Calculated properties

[r²SCAN] MnCo8 in I4/mmm, neutral Mn vacancy, Mn-rich: defect formation enthalpy ΔH_f = 2.1 eV
[r²SCAN+rVV10] orthorhombic BaLu2O4 in Pnma: net magnetization = 0.0 μB/atom
[HSE] rhombohedral Ca3GeN3 in R-3: calculated VBM–CBM gap = 1.2 eV
[a learned potential, on slabs that it relaxed and DFT didn't] monoclinic Ga2Mn3O8 in C2/m: area-weighted surface energy of the Wulff shape (MLIP-relaxed slabs, no DFT relaxation) = 1.13 J/m2, percentage area of the dominant form in the equilibrium habit, from slabs optimised with a machine-learned interatomic potential and not DFT = 34 %, flatness of the equilibrium crystal shape from slabs relaxed with a machine-learning potential rather than DFT = 1.463, elongation of the Wulff construction from slabs optimized with a machine learning interatomic potential but not with DFT = 1.38, Wulff shape sphericity (MLIP-relaxed slabs, no DFT relaxation) = 0.87
[r²SCAN] trigonal Ag7Au2 in P-31m: bulk modulus B_0 = 114 GPa
[a hydrogen-like model (on r²SCAN's band mass)] B1 zinc oxide, hydrogen interstitial defect (remark: a hydrogen-like estimate): position of the defect's donor level below E_CBM = 0.01 eV, deepest defect level measured from the nearest band edge = 0.01 eV
[r²SCAN] tetragonal SbV2 in I4/mmm: degree of elongation of the equilibrium particle shape = 1, flatness of the equilibrium crystal shape = 2.39, percentage of total facet area from the dominant form in the equilibrium morphology = 53 %, surface energy weighted by Wulff facet area fractions = 1.07 J/m2, formation energy of a 5-nanometer particle = -0.097 eV atom⁻¹, Wulff crystal sphericity = 0.80
[DFT-LDA] orthorhombic S3Sc4Se in Cmmm: cell volume per atom = 17 A^3/atom
[r²SCAN] tetragonal AlCuSe4Sn in I-4: modulus of rigidity (G) = 23 GPa, E = 57 GPa
[r²SCAN+rVV10] monoclinic Se5SiY5 in C2/m: bulk modulus B_0 = 67 GPa
[r²SCAN] tetragonal BeCu2S4Sn in I-42m: E_form = -0.6 eV atom⁻¹
[r²SCAN] cubic NaO6Re2 in Fm-3m: crystallographic density D_x = 7.49 g/cm3, decomposition energy (negative if stable) = 29 meV atom⁻¹, E_coh = 5.53 eV atom⁻¹, DOS at E_F = 0.25 per eV per atom
[an estimate of Ce³⁺'s light (r²SCAN+U ΔSCF and a learned potential's force constants, scaled to measurement)] La2SnO5 in Pnma (remark: in a strongly distorted host): estimated Ce³⁺ 5d–4f photoluminescence (PL) energy = 1.68 eV
[the study of a defect (r²SCAN, against HSE06's band edges)] tetragonal Ge3Si in P-4m2, nickel interstitial defect: defect formation energy E_f (E_F at midgap, most favorable chemical potentials) = 2.23 eV, interstitial formation energy at mid-gap (elemental reference) = 1.17 eV
[r²SCAN] trigonal divanadium carbide (V2C) in P-3m1, (01-13)-oriented surface: vacuum work function = 4.0 eV
[r²SCAN] orthorhombic FeIrZr in Imma: modulus of rigidity (G) = 90 GPa, E = 235 GPa
[r²SCAN+rVV10] orthorhombic Rh2Sb2Sr3 in Pbcm: modulus of rigidity (G) = 34 GPa, E = 85 GPa
[r²SCAN] PrPdSb2 in P4/nmm, (102) surface: γ_surf = 0.8 J/m2
[r²SCAN+rVV10] ScTe5 in Cmcm, (021) surface: vacuum work function = 5.3 eV
[r²SCAN] cubic Co6InSc12 (110) surface in Im-3 (remark: on (110), C next to Co and Sc, H to Co): r²SCAN barrier height E_b for dissociative chemisorption of gaseous CH4 = 0.397 eV, energy barrier for CH4 dissociation from the molecularly adsorbed state (r²SCAN) = 0.63 eV, transition-state energy E_TS for dissociative adsorption of CH4 (r²SCAN) = 0.40 eV
[the study of doping limits (r²SCAN, against HSE06's band edges)] trigonal yttrium oxyselenide (Y2O2Se) in P-3m1: n-type doping limit (E_CBM − E_F) = -0.65 eV, E_pin(p-type) − E_VBM = -0.51 eV, doping limit (lesser of n-type and p-type) = -0.65 eV
[r²SCAN+rVV10] cubic Cl6Cs2LiSb in Fm-3m: cell volume per atom = 28 A^3/atom
[r²SCAN] CuPdO2 in Pmmm: E_form = -0.7 eV atom⁻¹
[r²SCAN] Ga4SnSb2Te in I-4: crystallographic density D_x = 5.43 g/cm3, E_coh = 2.95 eV atom⁻¹
[r²SCAN] tetragonal IrNi8 in I4/mmm: crystallographic density D_x = 11.06 g/cm3, decomposition energy (negative if stable) = 10 meV atom⁻¹, E_coh = 4.92 eV atom⁻¹, DOS at E_F = 1.01 per eV per atom
[r²SCAN+rVV10] monoclinic MnNi2Se3 in P21/m: cell volume per atom = 19 A^3/atom
[r²SCAN] Cu2BeSiTe4 in I-42m: energy cost of the most favourable interchange of two atoms of different species = -0.01 eV
[r²SCAN] orthorhombic ReW4 in Fmmm: E_form = 0.0 eV atom⁻¹
[the study of a defect (r²SCAN, against HSE06's band edges)] Zn4Ta2O9 in P-3c1, V on Zn's site: defect formation energy E_f (E_F at midgap, most favorable chemical potentials) = -0.48 eV
[r²SCAN] trigonal Ba5Cr5O14 in P-3m1: degree of elongation of the equilibrium particle shape = 1.15, flatness of the equilibrium crystal shape = 1, percentage of total facet area from the dominant form in the equilibrium morphology = 31 %, surface energy weighted by Wulff facet area fractions = 0.88 J/m2, formation energy of a 5-nanometer particle = -2.615 eV atom⁻¹, Wulff crystal sphericity = 0.953
[r²SCAN] monoclinic Ag7Cd16Ga8InS32 (100) surface in Cm: γ_surf = 0.4 J/m2
[HSE] SrZn2As2 in P-3m1: E_form = -0.8 eV atom⁻¹